Calculated properties

Crystal; Space group; System; Method; Remark; Result; experiment
K2AgSbBr6; Fm-3m, #225; cell parameters taken from K2AgSbCl6; GLLB-SC; -; calculated smallest valence-to-conduction band gap at the same k-point 2.347 eV; -
B3 aluminum phosphide; -; biaxially strained by +2.4% in the (110) plane, cell otherwise fixed; PET-MAD-S 1.6 (machine-learned potential); -; "E_strained − E_unstrained 13.69 meV atom⁻¹; ⟨σ_∥⟩ (tension positive) 4.269 GPa"; -
intermetallic Mg2Ni; I4/mcm, #140; -; TPSS; doubtful: it includes the strain energy of another functional's geometry; ΔE_f -0.1 eV atom⁻¹; Mg2Ni (P6222): formation enthalpy = -51.9 kJ/mol
intermetallic Ag4Cu3In3; Amm2, #38; at 10 gigapascals; DFT-PBEsol; -; "lattice constant a 4.561 Å; b 2.848 Å; lattice parameter c 23.89 Å; volumetric mass density 10.34 g/cm3; mean NN distance 2.693 Å"; -
CdZnO2; P3m1; +2.4% biaxial strain in the (0001) plane; DFT-PBE; -; "E_strained − E_unstrained 6.282 meV atom⁻¹; ⟨σ_∥⟩ (tension positive) 2.979 GPa"; -
Zn4S3Te; Cm; -; PBE+D3(BJ); -; "VRH shear modulus G 25.02 GPa; E_VRH 66.41 GPa"; -
cubic SrVO3; Pm-3m, #221; -; DFT-PBE; -; "volumetric mass density 5.387 g/cm3; mean NN distance 2.090 Å; lattice constant a 3.860 Å; avg. NN distance at the V site (6 neighbors) 1.930 Å"; a = 3.841 Å (perovskite, powder diffraction)
K2Au4CdS4; Ibam; +0.5% biaxial strain in the (010) plane; DFT-PBE; doubtful; directionally averaged hole effective mass (harmonic mean) 1.605 m_e; -
In2AlGaO6 (indium aluminum gallium oxide); R3, #146; biaxially strained by -2% in the (0001) plane; revPBE; -; average volume per atom 11 Å³ per atom; -
KSr2AsF2; P-6m2; at 2 GPa; DFT (LDA); -; average volume per atom 22 Å³ per atom; -
Cs2Na2PBr; P4mm; -; DFT (LDA); -; compression modulus 20 GPa; -
Mn6AgZnN2; P4/mmm; -; DFT-PBEsol; -; ΔE_f -0.2 eV atom⁻¹; -
CdPbTe2 (cadmium lead telluride); R3m, #160; -; LAK; -; directionally averaged hole effective mass (harmonic mean) 0.537 m_e; -
ScSbSeTe2; -; nanosheet, uniaxial strain ε_xx = +0.5%, x ∥ shortest lattice vector; RPBE; doubtful; CBM depth below vacuum 4.7 eV; -
BeBr2; Ibam; -3.6% uniaxial strain along [001]; PBE+D3(BJ); -; "lattice constant a 5.519 Å; b 10.58 Å; lattice parameter c 5.301 Å; volumetric mass density 3.622 g/cm3; mean NN distance 2.180 Å; shortest Be nearest-neighbour distance 2.180 Å"; "BeBr2 (Ibam): a = 5.569, b = 10.405, c = 5.543 Å (diffraction, on the paper's own axes); unstrained BeBr2 (orthorhombic, Ibam): density = 3.465 g/cm³ (298 K)"
HfPtSi2 (hafnium platinum silicide); Pmn21, #31; cell parameters taken from TiPtSi2; DFT-PBEsol; -; "mean NN distance 2.494 Å; avg. NN distance at the Hf site (10 neighbors) 2.710 Å"; -
SiSn; Cm, #8; biaxially strained by +2% in the (001) plane; PBE0; doubtful: the step to a band edge, which was taken from another method's bands, may not hold here; calculated smallest valence-to-conduction band gap at the same k-point 1.171 eV; -
Ti2MoVSi4 (titanium molybdenum vanadium silicide); Pmm2, #25; biaxially strained by -1.5% in the (010) plane; PET-OMAD-S (machine-learned potential); -; average volume per atom 14 Å³ per atom; -
titanium aluminum carbide 312 MAX phase; -; biaxially strained by +1.5% in the (0001) plane; PET-OMat-S (machine-learned potential); -; "E_strained − E_unstrained 6.386 meV atom⁻¹; ⟨σ_∥⟩ (tension positive) 5.218 GPa"; -
intermetallic Fe2PtNi; Cmmm, #65; biaxially strained by -2% in the (010) plane; EAM (force field); -; average volume per atom 12 Å³ per atom; -
monoclinic Nb6C5; -; biaxially strained by +1.2% in the (001) plane; AM05; -; density of electronic states g(E) within roughly 0.4 eV on either side of the Fermi level 0.347 states/eV per atom; -
LiNbO3 (lithium niobate); Pna21, #33; biaxially strained by +2.4% in the (001) plane; HSE06@PBE; -; calculated smallest valence-to-conduction band gap at the same k-point 4.832 eV; unstrained LiNbO3 (R3c): smallest direct gap = 4.3 eV (single crystal, 298 K, direct transition)
PtNiSi2; Cc; -; DFT-r2SCAN; doubtful: it includes the strain energy of another functional's geometry; ΔE_f -0.6 eV atom⁻¹; -
Al2SeS; P-6m2, #187; -; rev-vdW-DF2; without LO-TO splitting; highest optical phonon frequency at Γ 472 cm⁻¹; -